[HISS] Sn3Si4C3 in No. 160, ε_biax = +3% in the (0001) plane: volume per atom = 18.3 Å^3/atom
[HSE06] GaVTa in No. 74: volume per atom = 15.1 Å^3/atom
[HSE06+D3(BJ)] ZrTe2S6 in No. 12, ε_biax = -3% in the (001) plane: volume per atom = 21.9 Å^3/atom
[PET-OMat-S (machine-learned potential)] Pd3W in No. 139, at p = 10 GPa: volume per atom = 14.5 Å^3/atom
[SevenNet-0+D3(BJ) (machine-learned potential)] InScLa2O6 in No. 148: volume per atom = 13.7 Å^3/atom
[SevenNet-0 (machine-learned potential)] BeO in F-43m, -1% biaxial strain in the (110) plane: volume per atom = 6.9 Å^3/atom; vs measured: unstrained BeO (P63mc): volume = 6.90 Å³/atom (diffraction)
[HSE06+D3(BJ)] Al2Se3 in No. 8: volume per atom = 21.9 Å^3/atom; vs measured: Al2Se3 (Cc): volume = 24.63 Å³/atom (diffraction)
[r²SCAN+SOC] IrNiRu2Sr2As4 in No. 21, ε_biax = -3.6% in the (010) plane: volume per atom = 19.2 Å^3/atom